Simulation summary

PBEsol predicts that NaLaSn2O6 (Fm-3m) has a calculated Eg^dir of 1.599 eV. PET-OMAD-S (machine-learned potential) gives SnSi7C8 (Pm) a heat of formation of -0.08 eV atom⁻¹. PBE predicts that Ni3Si (Pm-3m) (+3.6% biaxial strain in the (111) plane, other dimensions held) (remark: without LO-TO splitting) has a top zone-centre optical mode of 273 1/cm. LDA gives ThSi (#194) (+1.5% uniaxial deformation along [0001]) a near-Fermi-level density of states (DOS, window half-width ≈ 0.2 eV) of 0.438 states/eV per atom, a mean Fermi speed of 2.660 10⁵ m/s, a strain energy per atom of 3.886 meV atom⁻¹ and a σ_uniaxial (tensile > 0) of 2.527 GPa. SevenNet-l3i5 (machine-learned potential) gives Ti2SrPbO6 (#38) (fixed BaSrTi2O6 cell) a lowest optical-branch frequency at the BZ center (negative for an imaginary mode) of 24.10 1/cm. Measurements on BiTeCl (P63mc) find a band gap of 0.77 eV (an absorption edge that doping may raise slightly, at 5 K, by infrared transmission, on thin flakes). GW (G₀W₀@LDA) predicts that BiTeCl (P63mc) has a calculated electronic band gap of 1.75 eV. PBEsol gives FeSi-type RuGe (biaxially strained by -1.5% in the (001) plane) a cell volume per atom of 13.9 Å³/atom. LDA predicts that rock-salt CsBr (#225) (remark: doubtful) has an orientationally averaged effective hole mass (harmonic average) of 1.360 m_0.